Simulation summary

Calculations on CaCrF6 [Fm-3m] with GGA-PBEsol yield a N(E) within ~0.2 eV of E_F of 0.926 states/eV per atom, a spin polarisation near the Fermi level of 100 % and a largest atomic spin magnetic moment of 1.887 μB.
Calculations on LaPtGa2 [Cmmm] (-4.5% biaxial strain in the (010) plane) with rMS-RPBEl yield a N(E) within ~0.2 eV of E_F of 0.544 states/eV per atom, a strain energy per atom of 51.00 meV atom⁻¹ and a mean biaxial stress (tension positive) of -8.425 GPa.
Calculations on MgCu2WN4 [I-42m] with WC yield a N(E) within ~0.2 eV of E_F of 0.714 states/eV per atom.
With LDA, we obtain for BaNi2Sb2 [I4/mmm] a N(E) within ~0.2 eV of E_F of 0.582 states/eV per atom.
With vdW-DF-cx, we obtain for MgTa4InC2 [P-6m2] (on the lattice of MgZr4InC2) a N(E) within ~0.2 eV of E_F of 0.478 states/eV per atom.
Calculations on Zr2W2N3 [C2/m] with GGA-PBEsol yield a N(E) within ~0.2 eV of E_F of 0.254 states/eV per atom.
With r2SCAN-L, we obtain for HfNb2Mo [Immm] (on the lattice of TiNb2Mo) a N(E) within ~0.2 eV of E_F of 1.080 states/eV per atom and an avg. Fermi velocity v_F of 4.268 10⁵ m/s.
With HSEsol, we obtain for Heusler NbCo2Al [Fm-3m] (at 8 GPa) a N(E) within ~0.2 eV of E_F of 0.135 states/eV per atom, a spin polarisation near the Fermi level of 99.54 % and a largest atomic spin magnetic moment of 1.291 μB. As measured, NbCo2Al (Fm-3m) at ambient pressure has an ordered moment of 0.67 μB (for Co).
With HSE, we obtain for Mg3Y2Co2 [Cmmm] (+2.4% shear strain between [100] and [010]) a N(E) within ~0.2 eV of E_F of 0.340 states/eV per atom, a strain energy per atom of 1.414 meV atom⁻¹ and a tangential stress of 0.816 GPa.
Calculations on Re3Ir [Pm-3m] (-2% biaxial strain in the (001) plane) with HSE yield a N(E) within ~0.2 eV of E_F of 0.485 states/eV per atom, an avg. Fermi velocity v_F of 7.970 10⁵ m/s, a strain energy per atom of 19.48 meV atom⁻¹ and a mean biaxial stress (tension positive) of -11.94 GPa.
Calculations on Ca4Se3 [R-3m] with rev-vdW-DF2 yield a N(E) within ~0.2 eV of E_F of 0.190 states/eV per atom.
Calculations on Ta2MoCoIr2Si3 [Amm2] with r2SCAN-L yield a N(E) within ~0.2 eV of E_F of 0.790 states/eV per atom.
Calculations on HfSbO4 [C2/m] with rev-vdW-DF2 yield a N(E) within ~0.2 eV of E_F of 0.377 states/eV per atom.
With LDA, we obtain for Ti2I5Br [Amm2] (+3% biaxial strain in the (001) plane) a N(E) within ~0.2 eV of E_F of 1.150 states/eV per atom, a strain energy per atom of 10.46 meV atom⁻¹ and a mean biaxial stress (tension positive) of 1.515 GPa.
With optB88-vdW, we obtain for Nb6Pd3Au [Amm2] (remark: doubtful) a N(E) within ~0.2 eV of E_F of 0.817 states/eV per atom.
Calculations on YPb2 [Cmcm] with SCAN yield a N(E) within ~0.2 eV of E_F of 0.465 states/eV per atom.
With GGA-PBEsol, we obtain for As4SSe5 [C2/m] a N(E) within ~0.2 eV of E_F of 0.165 states/eV per atom.
With r2SCAN-L, we obtain for HfTa [Pm-3m] (-2.25% biaxial strain in the (001) plane) a N(E) within ~0.2 eV of E_F of 1.870 states/eV per atom, an avg. Fermi velocity v_F of 4.069 10⁵ m/s and a mean biaxial stress (tension positive) of -1.011 GPa.
With SCAN, we obtain for Eu2AuGe [Fm-3m] a N(E) within ~0.2 eV of E_F of 2.385 states/eV per atom, an avg. Fermi velocity v_F of 1.034 10⁵ m/s, a spin polarisation near the Fermi level of 89.82 % and a largest atomic spin magnetic moment of 6.546 μB.
Calculations on Mo2Au [I4/mmm] (at 5 GPa) with mBEEF yield a N(E) within ~0.2 eV of E_F of 0.639 states/eV per atom and an avg. Fermi velocity v_F of 5.927 10⁵ m/s.
Calculations on LaLu3As4 [Cmmm] with AM05 yield a N(E) within ~0.2 eV of E_F of 0.119 states/eV per atom.
With GGA-PBEsol, we obtain for Fe2CoNi5 [Pmmm] (-2.4% uniaxial strain along [001]) a N(E) within ~0.2 eV of E_F of 0.662 states/eV per atom, a spin polarisation near the Fermi level of -54.09 %, a largest atomic spin magnetic moment of 2.743 μB, a strain energy per atom of 3.315 meV atom⁻¹ and an axial stress under uniaxial loading (tensile positive) of -4.048 GPa.
With r2SCAN-L, we obtain for tantalum nitride (TaN) [P6_3/mmc] a N(E) within ~0.2 eV of E_F of 0.453 states/eV per atom.
With revTPSS, we obtain for titanium (Ti) [Fd-3m] a N(E) within ~0.2 eV of E_F of 1.059 states/eV per atom, a spin polarisation near the Fermi level of -32.07 % and a largest atomic spin magnetic moment of 0.951 μB.